Simulation summary

* B2 CuZr, +1.5% biaxial strain in the (001) plane: DFT-PBE (remark: doubtful) mean in-plane stress, positive in tension 0.795 GPa
* KNbSe3 (space group R3m, no. 160): DFT-PBEsol density 4.621 g/cm³, mean distance to the nearest neighbour 2.629 Å, lattice constant a 7.150 Å, lattice constant c 8.983 Å, mean distance from the Se site to its 2 nearest neighbours 2.587 Å
* rh-In2O3: HSE06@PBE computed smallest direct gap 2.681 eV [lab value: In2O3 (cubic, Ia-3): band gap = 2.8 eV]
* GaAlNSb (space group R3m): DFT-PBE energy of formation 0.07 eV per atom
* O12ReW3 (space group Amm2, no. 38): DFT-PBE computed band gap 0.00 eV
* Al4SSe3 (space group P3m1, no. 156): PBE+D3(BJ) hole mass (harmonic mean over directions) 0.463 m_e
* InS (space group C2/m, no. 12): r2SCAN+rVV10 volume 23.5 Å³ per atom [lab value: InS (Pnnm): volume = 23.29 Å³/atom (diffraction)]
* Ga2O7PSc (space group Cm, no. 8), +1.5% uniaxial strain along [010]: PW91 mean electron mass 0.47 electron masses
* CdHg2Te3 (space group C2, no. 5), -1.5% uniaxial strain along [100]: HSE06@PBE computed band gap 1.37 eV
* CdSe2Zn (space group R3m, no. 160): DFT-PBE volume 26.6 Å³ per atom
* InLaO3 (space group R-3c, no. 167), +2% uniaxial strain along [0001]: DFT-PBEsol energy relative to the unstrained cell 2.488 meV/atom, uniaxial stress, positive in tension 2.881 GPa
* Be (space group P63/mmc, no. 194), +1.6% biaxial strain in the (0001) plane: r2SCAN+rVV10 lowest optical phonon at the zone centre (negative if imaginary) 470.3 cm⁻¹
* O6Sr2TiZr (space group Amm2, no. 38): r2SCAN+rVV10 volume 13.2 Å³ per atom
* MgO2Sn (space group Cm, no. 8): DFT (LDA) hole mass (harmonic mean over directions) 0.843 m_e
* HfN (space group P63/mmc), at 15 GPa: DFT-PBEsol volume 10.8 Å³ per atom [lab value: HfN (Fm-3m) at ambient pressure: volume = 11.53 Å³/atom (diffraction)]
* HfGeZr2O8 (space group P-42m): revTPSS computed band gap 3.89 eV
* Bi2LaLi (space group P4/nmm, no. 129), -0.75% uniaxial strain along [110]: DFT-PBEsol volume 27.3 Å³ per atom
* BaCaO6Pb2 (space group P4/mmm, no. 123): SevenNet-l3i5 (machine-learned potential) volume 15.9 Å³ per atom
* AlO3Sc (space group C2/m, no. 12): DFT-PBEsol density 3.551 g/cm³, mean distance to the nearest neighbour 1.829 Å, lattice constant a 12.60 Å, lattice constant b 3.116 Å, lattice constant c 5.840 Å, β of the conventional cell 101.8 ° [lab value: AlO3Sc (perovskite, Pnma): density = 4.28 g/cm³]
* S2Sn (space group I-42d, no. 122), +2.4% biaxial strain in the (001) plane, other dimensions held: DFT-PBE lowest optical phonon at the zone centre (negative if imaginary) 62.85 cm⁻¹, mean electronic relative permittivity 5.018 [lab value: unstrained S2Sn (P-3m1): electronic permittivity = 7.6 (in the basal plane, infrared reflectivity)]
* Cu2FeS4Sn (space group Fmm2, no. 42), +3% biaxial strain in the (001) plane: DFT-PBE largest spin moment on one atom 3.142 μB, energy relative to the unstrained cell 8.489 meV/atom, mean in-plane stress, positive in tension 2.293 GPa
* AlGaIn2Se6 (space group P-6m2, no. 187): DFT (r2SCAN) shear modulus (Hill average) 23.70 GPa, Young's modulus (Hill average) 63.53 GPa, elastic constant C11 93.33 GPa, elastic constant C12 68.71 GPa, elastic constant C13 37.49 GPa, elastic constant C33 122.5 GPa
* K2TaNbO6 (space group P4/mmm): AM05 (remark: doubtful) hole mass (harmonic mean over directions) 1.471 m_e
* 15R-CSi (space group R3m, no. 160), +1.5% biaxial strain in the (0001) plane: BLYP mean electron mass 0.37 electron masses [lab value: unstrained CSi (15R, R3m): electron mass = 1 m_e]
* Ba3Te7Zr2 (space group I4/mmm, no. 139): DFT-PBEsol lattice constant a 5.552 Å, lattice constant c 28.03 Å, density 5.718 g/cm³, mean distance to the nearest neighbour 2.986 Å
* Cd4S2SeTe (space group P3m1, no. 156), P3m1 order with 30% unlike pairs: DFT-PBEsol energy of formation -0.53 eV per atom
* KRbS3 (space group Cmc21, no. 36), -3% uniaxial strain along [001]: DFT-PBEsol static permittivity 7.2
* NbO4W (space group Cmmm, no. 65), +3% biaxial strain in the (001) plane: DFT-PBE (remark: without LO-TO splitting) top optical phonon 586 cm⁻¹
* CGe3Si8 (space group Cm, no. 8), -1.5% uniaxial strain along [100]: PET-OMAD-S (machine-learned potential) volume 19.6 Å³ per atom
* MoS2, 2D form, -1.5% uniaxial strain along a shortest lattice vector: DFT-PBEsol lowest optical phonon at the zone centre (negative if imaginary) 286.4 cm⁻¹
* Dy3Co6Ga2 (space group Im-3m): DFT-PBE volume 15.8 Å³ per atom
* NiVZn (space group Imm2, no. 44): PET-OMat-S (machine-learned potential) lowest optical phonon at the zone centre (negative if imaginary) 152.3 cm⁻¹